magnesium zinc oxide (MgZnO2) [#156] | revPBE (remark: without LO-TO splitting) | highest-frequency Γ mode without LO–TO splitting: 510 1/cm
Cs-In compound CsIn [#227] | PBEsol | compression modulus: 17 GPa
vanadium ruthenium silicide (VRuSi) [#216] | PET-OMAD-S (machine-learned potential) | compression modulus: 202 GPa
Ta-Mo compound Ta3Mo [#123] | r²SCAN | volume per atom: 17.3 Å3/atom
zinc blende ZnS, biaxially strained by -1% in the (001) plane | Stillinger-Weber (force field) | volume per atom: 19.6 Å3/atom [observed: unstrained ZnS (F-43m): volume 19.78 Å³/atom (diffraction)]
Ti-W-Ru-Cu compound TiWRuCu [#99] | r²SCAN | E_f: -0.11 eV atom⁻¹
α-zirconium [#194] | PBE (remark: without LO-TO splitting) | highest-frequency Γ mode without LO–TO splitting: 150 1/cm
HfSiO4 (hafnium orthosilicate) [#141] | PBEsol | lattice parameter a: 6.581 Å | lattice parameter c: 5.965 Å | theoretical density: 6.956 g/cm^3 | average nearest-neighbor distance ⟨dNN⟩: 1.711 Å | shortest Si nearest-neighbour distance: 1.631 Å | maximum first-shell bond length around silicon: 1.631 Å [observed: a = 6.572, c = 5.963 Å (hafnon (zircon type), synthetic), density 7 g/cm³ (hafnon, zircon type)]
Hf2Ge [I4/mcm] | PBEsol | density of electronic states g(E) within roughly 0.2 eV on either side of the Fermi level: 0.391 states/eV per atom | orientationally averaged unscreened plasma frequency: 3.834 eV | ħω_p,ab: 2.939 eV | bare c-axis plasma frequency ωp,c: 5.180 eV | ρ0λ averaged over transport directions: 17.25 10⁻¹⁶ Ω m² | resistivity–mean free path product in the basal plane: 26.52 10⁻¹⁶ Ω m²
Sc2BC2 [I4/mmm] | PET-OMAD-S (machine-learned potential) | E_f: -0.63 eV atom⁻¹
GaAs (gallium(III) arsenide), +2.25% shear, axes [110] and [001] | GFN1-xTB (tight binding) | E_strain: 1.342 meV/atom | shear stress τ: 0.813 GPa
delafossite copper(I) aluminate [#166], uniaxial strain ∥ [11-20]: +0.75% | PBEsol | volume per atom: 10.0 Å3/atom [observed: unstrained CuAlO2 (R-3m): volume 10.04 Å³/atom (diffraction)]
Ca2Pb [Fm-3m] | PBEsol (remark: without LO-TO splitting) | highest-frequency Γ mode without LO–TO splitting: 169 1/cm
Ti-Ru compound TiRu3 [#139] | PBEsol | resistivity–mean free path product in the basal plane: 5.921 10⁻¹⁶ Ω m² | ρλ product along [001]: 6.319 10⁻¹⁶ Ω m²
AuSb2 [Pa-3] | r²SCAN | volume per atom: 25.4 Å3/atom [observed: volume 24.60 Å³/atom (diffraction)]
CsAu (cesium auride) [#221], uniaxial strain ∥ [001]: -1.2% | PBEsol (remark: without LO-TO splitting) | highest-frequency Γ mode without LO–TO splitting: 60 1/cm